DFT results

Q: What does LDA give for Al1 Au5 Cd1 (P4/mmm) (remark: doubtful: it includes the strain energy of another functional's geometry)?
A: The energy of formation is -0.20 eV/atom.

Task: estimate the HSE06 result for Cu1 S1 Se2 Sn1 Y1 (Cc) (+2.4% biaxial strain in the (100) plane, other dimensions held).
Answer: computed band gap 2.00 eV

Task: estimate the rSCAN result for Ge1 O4 Zr1 (Cmmm).
Answer: mean electron mass 0.40 m_e

Task: estimate the r²SCAN+rVV10 result for Hf2 Ru1 (P-3m1).
Answer: volume 18.0 Å³/atom

Q: What does PBEsol give for Ba2 O6 Sn1 Zr1 (I4/m)?
A: The computed band gap is 4.13 eV.
Measurements on BaZr0.5Sn0.5O3 (alloy, Pm-3m) find a band gap of 4.2 eV (UV-vis diffuse reflectance at room temperature).

Q: What does PBEsol give for RbCsY2Se4 (P-6m2)?
A: The bulk modulus is 39 GPa.

Task: estimate the mBJ result for TaMnCoAl (F-43m).
Answer: mean electron mass 1.06 m_e

Q: What does r2SCAN give for Ti₂CGe MAX phase (P6₃/mmc) (+1.5% biaxial strain in the (10-10) plane)?
A: The phonon-limited resistivity at 300 K is 20.6 μΩ cm.
In the lab, unstrained Ti2CGe (211 MAX phase, P63/mmc) shows a resistivity of 30 μΩ cm (300 K).

Q: What does HSE06 give for Si2 Sr1 Y1 Zn2 (P-3m1) (remark: doubtful: it includes the strain energy of another functional's geometry)?
A: The energy of formation is -0.56 eV/atom.

Task: estimate the HSE06 result for SrZnSb (C2/m).
Answer: volume 29.9 Å³/atom

Task: estimate the LDA result for Br2 I2 Mo1 O1 (C2/m) (+1.5% biaxial strain in the (001) plane, other dimensions held).
Answer: lowest optical phonon at the zone centre (negative if imaginary) -50.32 cm⁻¹

Task: estimate the LDA result for Al1 B4 N5 (Imm2) (remark: doubtful: it includes the strain energy of another functional's geometry).
Answer: energy of formation -1.39 eV/atom

Q: What does PBEsol give for Hf₂CSn MAX phase (+6.75% shear strain between [1-100] and [0001])?
A: The density of states within about 0.2 eV of the Fermi level is 0.384 states/eV per atom, the energy relative to the unstrained cell is 24.81 meV/atom and the shear stress is 6.643 GPa.

Task: estimate the HSE06 result for Br2 Cl4 Mo1 Rb2 (I4/mmm).
Answer: computed band gap 1.38 eV

Task: estimate the HISS result for V1 Zn3 (Fm-3m).
Answer: net moment 0.63 μB/atom

Q: What does HSE06 give for As1 Ge5 Ti3 (C2)?
A: The computed band gap is 0.00 eV.

Q: What does PBEsol+SOC give for CeAg₂In Heusler compound?
A: The net moment is 0.15 μB/atom.

Task: estimate the r2SCAN result for delta-NbNi₃ (+1.6% biaxial strain in the (010) plane).
Answer: density of states within about 0.2 eV of the Fermi level 0.625 states/eV per atom, energy relative to the unstrained cell 7.871 meV/atom and mean in-plane stress, positive in tension 6.432 GPa

Task: estimate the PET-OMat-S (machine-learned potential) result for Pt2 Rh1 Sn1 (P4/mmm).
Answer: lowest optical phonon at the zone centre (negative if imaginary) 86.26 cm⁻¹

Task: estimate the HSE06 result for Sn3Te2Se (R32).
Answer: computed band gap 0.00 eV

Q: What does MS-PBEl give for Cs1 Nb1 O3 (R3m) (remark: doubtful)?
A: The hole mass (harmonic mean over directions) is 2.633 m_e.

Q: What does HSE06 give for Ba1 Cd1 Ge2 Mg1 (F222)?
A: The density of states within about 0.4 eV of the Fermi level is 0.253 states/eV per atom, the highest zone-centre vibration of the computed cell is 242.3 cm⁻¹ and the energy of mixing from BaMg2Ge2 and BaCd2Ge2 in the I4/mmm structure is -10.74 meV/atom.

Task: estimate the PBEsol result for C1 Mg1 N2 (R-3m) (+2% biaxial strain in the (0001) plane) (remark: without LO-TO splitting).
Answer: top optical phonon 2125 cm-1

Task: estimate the PET-OMat-S (machine-learned potential) result for ordered Ti₂BiSb₂.₅As₀.₅ (Amm2) (-2.4% biaxial strain in the (010) plane) (remark: without LO-TO splitting).
Answer: top optical phonon 277 cm-1